## Ba3In2O6 in I4/mmm, -2.4% biaxial strain in the (100) plane, other dimensions held
PBEsol0 results
theoretical VBM–CBM gap: 3.03 eV
experimental value: unstrained Ba3In2O6 (tetragonal, I4/mmm): band gap = 2.8 eV (powder)